Simulation summary

compound	symmetry	case	functional	remark	result	experiment
hexagonal manganese telluride (MnTe)	P6₃/mmc	-	HSEsol	-	largest spin moment on one atom 4.274 μB	ordered moment = 4.62 μB (for Mn, at 2 K, by neutron diffraction, on a single crystal)
Ta2CS	R-3m	-	DFT (PBEsol)	-	bulk modulus 226 GPa	-
Ta2CN	P4/mmm	-	DFT (PBE)	-	volume 10.8 Å³/atom	-
ZrTi3Si4	Pmmm	+2% uniaxial strain along [100], other dimensions held	DFT (PBEsol)	-	mean distance to the nearest neighbour 2.656 Å; shortest distance from Ti to its first shell of neighbours 2.625 Å; longest distance from Ti to its first shell of neighbours 2.913 Å	-
tetragonal cadmium zinc sulfide (CdZnS₂)	P-4m2	(110) in-plane biaxial strain of -0.5%	DFT (PBE)	-	volume 22.9 Å³/atom	-
tetragonal strontium hafnium zirconium oxide (Sr₂HfZrO₆)	P4/mmm	in the unit cell of Ca₂HfZrO₆	DFT (PBE)	-	calculated band gap 3.52 eV	-
trigonal AlAs₂B	P3m1	-	PBE+D3(BJ)	-	density of states within about 0.4 eV of the Fermi level 0.287 states/eV per atom	-
rhombohedral C₂SiW	R3m	uniaxial strain ∥ [0001]: +1.5%	PET-OMAD-S (machine-learned potential)	-	volume 11.6 Å³/atom	-
trigonal GaGeHSr	P3m1	-	DFT (PBEsol)	-	density 5.158 g/cm³; lattice constant a 4.200 Å; lattice constant c 4.868 Å	-
CuAuSn8	C222	-	MACE-MPA-0 (machine-learned potential)	-	formation energy -0.02 eV/atom	-
Fe2PdNi	P4/mmm	-1.5% biaxial strain in the (001) plane	DFT (PBEsol)	-	volume 11.8 Å³/atom	-
SnSSe	P3m1	on the lattice of ZrSSe	GW (G0W0@PBEsol)	-	calculated smallest direct gap 1.961 eV	-
rhombohedral ClInLiP	R3m	-	LDA (VWN)	-	calculated band gap 0.89 eV	-
SrPbZr2O6	P4/mmm	-	optB88-vdW	doubtful	electron effective mass 0.87 m_e	-
tetragonal cesium silver oxide (CsAgO)	I4/mmm	under 6 GPa	HSE06@PBE	-	calculated band gap 2.60 eV	-
cubic cadmium zinc indium oxide (CdZnIn₄O₈)	F-43m	(110) in-plane biaxial strain of +1%	DFT (PBEsol)	-	density 6.782 g/cm³; mean distance to the nearest neighbour 2.128 Å; shortest distance from Zn to its first shell of neighbours 2.059 Å; longest distance from Zn to its first shell of neighbours 2.080 Å; strain normal to the (110) plane -0.946 %	-
rhombohedral bismuth sulfide (Bi₂S₃)	R-3m	(0001) in-plane biaxial strain of -1.5%	r2SCAN+D3(BJ)	-	strain normal to the (0001) plane 1.561 %	-
hafnium titanium selenide (Hf₃TiSe₈)	-	2D form, in-plane uniaxial ε = +1%, ⊥ shortest lattice translation, other dimensions kept constant	hybrid DFT (HSE06)	-	calculated smallest direct gap 0.979 eV	-
KHgSb	P63/mmc	-	SevenNet-l3i5+D3(BJ) (machine-learned potential)	doubtful: it relaxed to a cell whose proportions differ from the given one's by over 8%	lowest optical phonon at the zone centre (negative if imaginary) 15.78 cm⁻¹	-
Sc2AlInN4	P2/m	-	DFT (PBEsol)	-	lattice constant a 5.352 Å; lattice constant b 3.157 Å; lattice constant c 5.469 Å; density 5.489 g/cm³; mean distance to the nearest neighbour 2.178 Å	-
hexagonal intermetallic BiNi	P6₃/mmc	in the unit cell of BiPd	DFT (PBEsol)	-	magnetic moment 0.00 μB/atom	-
orthorhombic tin zinc oxide (Sn₂ZnO₃)	Cmme	-	DFT (LDA)	-	formation energy -1.29 eV/atom	-
tetragonal tin silicide (SnSi₂)	I-4m2	(001) in-plane biaxial strain of -1.5%	HSE06@PBE	doubtful: the step to a band edge, which was taken from another method's bands, may not hold here	calculated smallest direct gap 0.837 eV	-
cubic strontium lead titanium oxide (SrPbTi₂O₆)	Fm-3m	-	PW91	-	volume 12.3 Å³/atom	-
GeSb₂Se₄	-	2D form, +2% equibiaxial in-plane strain	DFT (LDA)	doubtful	work function 5.99 eV	-
Ba2GaPO6	Pmm2	on the lattice of Ba2GaVO6	WC	doubtful	density of states within about 0.2 eV of the Fermi level 0.063 states/eV per atom	-
trigonal As₂GaIn₂P	P3m1	-	DFT (PBE)	-	volume 26.6 Å³/atom	-
monoclinic In₆SSe₂Te₃	Cm	shear strain of +3.38% between the [010] and [001] directions	PBE+D3(BJ)	-	mean distance to the nearest neighbour 2.715 Å; shortest distance from In to its first shell of neighbours 2.584 Å; longest distance from In to its first shell of neighbours 2.822 Å	-
orthorhombic Al₄GeS₁₀Si	Pmn2₁	-	DFT (PBE)	-	longest distance from Al to its first shell of neighbours 2.594 Å	-
Al2PAs	R3m	-	HSEsol	-	calculated band gap 1.98 eV	-
Pb2SSe	R-3m	at 1 GPa	hybrid DFT (HSE06)	-	calculated band gap 0.65 eV	PbS0.5Se0.5 (alloy, Fm-3m) at ambient pressure: band gap = 0.33 eV (300 K)
Ti2W5	Fmmm	-0.75% uniaxial strain along [001]	DFT (PBEsol)	-	longest distance from W to its first shell of neighbours 2.745 Å; mean transverse strain 0.225 %	-